MnB₄ (space group P2₁/c, #14)
functional: HSE06+D3
K0: 304 GPa
expt.: bulk modulus = 254 GPa (monoclinic, Peierls-distorted, synchrotron powder X-ray diffraction in diamond anvil cell)

scheelite-type CaMoO₄ (space group I4₁/a, #88)
functional: vdW-DF-cx
elastic constant C33: 127 GPa
elastic constant C44: 34.7 GPa
elastic constant C66: 42.5 GPa
expt.: C33 = 126.5 GPa (tetragonal, single crystal, 298 K), C44 = 36.9 GPa (tetragonal 4/m, single crystal), C66 = 46.1 GPa (single crystal, 293 K)

tetragonal BiOBr (space group P4/nmm, #129), lattice parameters and atomic positions from r2SCAN+rVV10
functional: QSGW with the vertex
calculated energy band gap: 3.70 eV
expt.: band gap = 2.83 eV (powder, diffuse reflectance)

rock salt YbTe
functional: r2SCANh
V/N: 31.8 Å^3/atom
expt.: volume = 32.31 Å³/atom (diffraction)

TaPt₃ (space group P2₁/m, #11)
functional: HSE
V/N: 15.5 Å^3/atom
expt.: volume = 15.35 Å³/atom (diffraction)

scheelite-type PbMoO₄
functional: optB88-vdW
formation energy from the elements: -2.04 eV atom⁻¹
expt.: formation enthalpy = -1051.9 kJ/mol (wulfenite, 298.15 K)

inverse spinel CoGa₂O₄ (space group Imma, #74), using the r²SCAN-D3 relaxed structure
functional: HSE
remark: on the structure from r²SCAN+D3, of the electrons alone, at long wavelengths
optical refractive index: 1.97
birefringence: 0.0225
expt.: CoGa2O4 (spinel, Fd-3m): refractive index = 2.212 (single crystal, at 300 nm, ellipsometry)

RbCoF3 (space group Pm-3m)
functional: r2SCAN+D4
remark: the highest of several; with PBEsol+U's ε∞
LO phonon frequency at Γ: 471 cm-1

L12 Zr₃Al
functional: r2SCANh
spin magnetic moment of Zr: 0.00 μ_B

CeNiC2 (space group Amm2)
functional: r2SCAN0
formation energy from the elements: -0.37 eV atom⁻¹

cubic TlMnCl₃
functional: PBE+U
polycrystalline shear modulus G: 15.3 GPa
polycrystalline Young's modulus E: 39.7 GPa
polycrystalline Poisson's ratio ν: 0.296
elastic constant C11: 55.8 GPa
elastic constant C12: 20.7 GPa
elastic constant C13: 20.7 GPa

C15 CePt₂
functional: HSE
remark: in its own antiferromagnetic order
magnetic moment per atom: 0.00 Bohr magnetons per atom

NiO (space group Fm-3m, #225)
functional: GGA-PBE
static dielectric constant κ: 27.6
expt.: static permittivity = 12 (NaCl type)

Cs₄Ge(P₂Se₆)₂ (space group Pca2₁, #29), lattice parameters and atomic positions from r2SCAN+rVV10
functional: G0W0@r2SCAN, plus r2SCAN's shift by spin-orbit coupling
calculated energy band gap: 2.69 eV
expt.: Cs4Ge(P2Se6)2 (orthorhombic): band gap = 2.0 eV

jacobsite (MnFe₂O₄)
functional: PBE+D3
remark: D3 may have made this false
lattice parameter along the a axis: 8.393 Å
expt.: a = 8.5 Å (spinel, 293 K)

NaFeO2 (space group Pna21)
functional: GGA-PBEsol
V/N: 13.3 Å^3/atom
expt.: volume = 13.60 Å³/atom (diffraction)

trigonal Mg₃Sb₂
functional: DFT-LDA
lattice parameter along the a axis: 4.500 Å
unit cell dimension c: 7.110 Å
expt.: a = 4.573, c = 7.229 Å (D5_2)

m-GaTe, lattice parameters and atomic positions from r2SCAN+rVV10
functional: mBJ
calculated min. direct gap: 1.60 eV
expt.: band gap = 1.66 eV (monoclinic layered, photoluminescence)

hcp Mg
functional: PBE+D3
remark: the same as without the splitting, since it has no polar mode
highest vibrational frequency at Γ including longitudinal-transverse optical splitting: 273 cm-1

spinel Er₂CdS₄
functional: r2SCAN0
V/N: 24.6 Å^3/atom
expt.: volume = 24.42 Å³/atom (diffraction)

rutile MnF₂
functional: PBE+U
K0: 79 GPa
expt.: bulk modulus = 89.1 GPa (rutile, 293 K, isothermal, Hill average of single-crystal constants, pulse ultrasonic)

B2 MgAg
functional: optB86b-vdW
lattice parameter along the a axis: 3.303 Å
expt.: a = 3.31 Å (CsCl type, 298 K)

BaFe2Se3 (space group Pnma)
functional: PBE+D3
speed of sound for longitudinal waves: 3.39 km/s
vT: 1.88 km/s
Debye temperature: 215 K
expt.: Debye temperature = 183 K (polycrystal, calorimetric, T^3 term of a T^3 + T^5 fit to low-temperature heat capacity)

monoclinic GeP
functional: BLYP
remark: it relaxed far from the starting structure
V/N: 41.3 Å^3/atom
expt.: volume = 20.75 Å³/atom (90 K, diffraction)

akimotoite (MgSiO3) (space group R-3)
functional: LAK
elastic constant C33: 387 GPa
elastic constant C44: 109 GPa
elastic constant C66: 161 GPa
expt.: C33 = 382 GPa (ilmenite, single crystal), C44 = 106 GPa (ilmenite structure, 298 K), C66 = 152 GPa (ilmenite, single crystal)

cotunnite-type BaH₂
functional: BLYP
formation energy from the elements: -0.55 eV atom⁻¹
expt.: formation enthalpy = -40.9 kcal/mol (298 K)

laurite (RuS₂), at the r²SCAN equilibrium geometry
functional: HISS
calculated min. direct gap: 2.52 eV
expt.: smallest direct gap = 1.85 eV

Cs₃Bi₂Br₉ perovskite
functional: HSEsol
lattice parameter along the a axis: 7.938 Å
unit cell dimension c: 9.809 Å
expt.: a = 7.956, c = 9.841 Å (powder XRD)

Hg₃Se₂Br₂ (space group C2/m, #12), lattice parameters and atomic positions from r2SCAN+rVV10
functional: r2SCANh
calculated energy band gap: 2.35 eV
expt.: band gap = 2.22 eV (direct)

NdB₆ (space group Pm-3m, #221)
functional: vdW-DF3-opt2
formation energy from the elements: -0.49 eV atom⁻¹
expt.: formation enthalpy = -0.484 eV per atom (at 298 K)

Mg₁₀Si₃O₁₄(OH)₄ (space group Pnn2, #34)
functional: r²SCAN
elastic constant C44: 94.3 GPa
elastic constant C66: 94.3 GPa

Cs₂Ag₂TiS₄ (space group P4₂/mcm, #132)
functional: rVV10
lattice parameter along the a axis: 6.076 Å
unit cell dimension c: 13.630 Å
expt.: a = 6.024, c = 13.566 Å (153 K, X-ray diffraction)